Computed values

Formula, Symmetry, System, experiment, Theory, Remark, Result
W3MoO12, P4, -, -, PBE, -, cell parameter a 5.308 Å; c-axis lattice parameter 8.050 Å
GeBi₂Sb₂Te₇, No. 156, "Te-site As (site 5 of 7), 1 in 21", -, rev-vdW-DF2, doubtful, energy of substitution 0.89 eV
CaCdSn, No. 157, "neutral vacant Sn site (next to 3 Ca and 6 Cd), 27-atom cell", -, LDA, -, average outward displacement of the defect's nearest neighbors -0.151 Å; maximum change in position of a host atom 0.182 Å
InAlN2, P3m1, "(11-20) surface, 5.0 Å film", -, r2SCAN, -, CBM depth below vacuum 4.35 eV
ordered Ti₂In₀.₅Al₀.₅C, No. 187, "neutral vacant Al site, under -1.5% of biaxial strain in the (0001) plane, 32-atom cell", -, PBEsol, -, density of electronic states g(E) within roughly 0.4 eV on either side of the Fermi level 0.505 states/eV per atom
BaS, No. 139, "S-site Sb, under +1% of biaxial strain in the (001) plane, 6.25% Sb", "undoped BaS (rock salt, Fm-3m): band gap 3.8 eV (indirect)", HSE06, -, theoretical largest energy gap near the Fermi level 0.996 eV; theoretical ε(lowest unoccupied) − ε(highest occupied) 0.640 eV; total spin moment m_s of the cell 1 μB; largest single-site spin moment (m_max) 0.328 μB
Hf₆S₆Te₅Se, No. 157, -, -, LDA, doubtful: it includes the strain energy of another functional's geometry, mixing energy relative to HfSSe and HfSTe in the P3̄m1 structure 2.255 meV per atom
Ti2HfCN2, Immm, "(010) surface, 8.9 Å film", -, PBE, -, average nearest-neighbor distance ⟨d_NN⟩ 2.118 Å; distance between the top and bottom atomic planes of the slab 6.697 Å; minimum atomic pair distance r_min 2.019 Å
baddeleyite-type TiO₂, No. 14, "Ti-site Hf, 1 in 8", -, PBE, doubtful: it includes the strain energy of another functional's geometry, energy of substitution -1.24 eV
AgCu, No. 12, "(001)-oriented surface, 4.3 Å film", -, r2SCAN, -, γ_surf 1.19 J/m2
BiF3, Pnma, "(010) surface, 3.6 Å film", -, PBE+D3, -, CBM depth below vacuum 4.26 eV
FeB-type TiSi, No. 62, "(001)-oriented surface, 4.9 Å film", -, LDA, -, average nearest-neighbor distance ⟨d_NN⟩ 2.434 Å; distance between the top and bottom atomic planes of the slab 4.274 Å; minimum atomic pair distance r_min 2.352 Å
TiNbSi4, F222, -, -, PET-MAD-S 1.6 (machine-learned potential), -, ΔE_f -0.54 eV/atom
Al₄PN₃, No. 215, -, -, PBE, -, polycrystalline shear modulus in the Voigt-Reuss-Hill approximation 80.97 GPa; Young's modulus (Voigt–Reuss–Hill average) 204.2 GPa; highest phonon frequency at q = 0 for the cell used in the calculation 566.4 1/cm; mixing energy relative to AlN and AlP in the F4̄3m structure 278.6 meV per atom; Voigt-Reuss-Hill Poisson ratio ν_VRH 0.261; Vickers hardness H_V from an empirical formula 12.23 GPa
Cr3Si-type V₃Au, -, "Au-site Ni, 1 in 8", -, PBEsol, -, cell parameter a 4.783 Å; avg. dopant–NN distance (12 neighbors) 2.591 Å; ΔV_atom/V_atom -1.386 %
FeB-type TiB, -, "(001)-oriented surface, 4.5 Å film", -, revPBE, doubtful: it includes the strain energy of another functional's geometry, γ_surf 3.05 J/m2
CsO₂, No. 139, under -2% of biaxial strain in the (001) plane, "unstrained CsO2 (tetragonal, I4/mmm): a = 6.293 Å", PBEsol, -, cell parameter a 4.237 Å; c-axis lattice parameter 7.160 Å
TiGeSi, C2/c, "neutral Ge-on-Ti antisite, 36-atom cell, from the pure elements", -, PET-OMAD-S (machine-learned potential), -, defect formation energy 3.93 eV
Sc2In3AlN6, -, "(010) film, about 10 Å thick (on the ordered crystal's own axes), with P for the outermost N", -, PBEsol, -, average nearest-neighbor distance ⟨d_NN⟩ 2.138 Å; thickness between the outermost atoms 10.39 Å; nearest-neighbour separation between a substitutional atom and the host film 2.533 Å
Zr₂N, No. 136, "(100)-oriented surface, 10.7 Å film", -, PBEsol, -, density of electronic states g(E) within roughly 0.2 eV on either side of the Fermi level 0.898 states/eV per atom
YScInN3, P3m1, "(11-20) surface, 6.7 Å film", -, PBE, -, average nearest-neighbor distance ⟨d_NN⟩ 2.149 Å; distance between the top and bottom atomic planes of the slab 5.142 Å; minimum atomic pair distance r_min 2.059 Å
Co3NiGeSi3, Amm2, -, -, PBEsol, -, density of electronic states g(E) within roughly 0.4 eV on either side of the Fermi level 0.620 states/eV per atom; spin polarization near E_F -19.68 %; largest single-site spin moment (m_max) 0.394 μB
YBiO2Cl2, -, sheet, -, PBE, doubtful: it includes the strain energy of another functional's geometry, enthalpy of mixing from the two-dimensional end members BiOCl and YOCl of the same structure type 14.54 meV per atom
monoclinic GaAlO₃, No. 12, -, -, PBE+D3, doubtful: it includes the strain energy of another functional's geometry, ΔE_f -2.48 eV/atom
ordered K₅AuAs₀.₅P₁.₅, No. 156, -, -, HSE06+D3(BJ), doubtful: it includes the strain energy of another functional's geometry, mixing energy relative to K₅AuAs₂ and K₅AuP₂ in the P63/mmc structure 0.013 meV per atom
ordered Cd₀.₅Mg₀.₅S, No. 156, "neutral vacant Cd site, 36-atom cell, from the pure elements", -, r²SCAN+D4, -, defect formation energy 4.81 eV
TaTi₂Se₆, No. 12, "atomically thin sheet, 2 layers", -, rev-vdW-DF2, -, theoretical VBM–CBM gap 0.00 eV
ZnCd3Se4, I-42m, "sheet, 5 layers", -, PBE+D3(BJ), -, average nearest-neighbor distance ⟨d_NN⟩ 2.621 Å; thickness between the outermost atoms 21.86 Å; mean layer spacing 4.720 Å
rock-salt TaC, No. 225, "Ta-site vanadium, 1 in 16", -, LAK, -, density of electronic states g(E) within roughly 0.4 eV on either side of the Fermi level 0.312 states/eV per atom
FeRh2Sb, I4/mmm, "(100) surface, 6.1 Å film", -, PBE, -, average nearest-neighbor distance ⟨d_NN⟩ 2.650 Å; distance between the top and bottom atomic planes of the slab 4.524 Å; minimum atomic pair distance r_min 2.606 Å
GeBi2Te4, R3m, -, GeBi2Te4 (R-3m): volume 29.61 Å³/atom (diffraction), rev-vdW-DF2, -, average volume per atom 32.6 Å3/atom
Na₂Zn, No. 140, "(101)-oriented surface, 4.5 Å film", -, r2SCAN, doubtful: it includes the strain energy of another functional's geometry, γ_surf 0.31 J/m2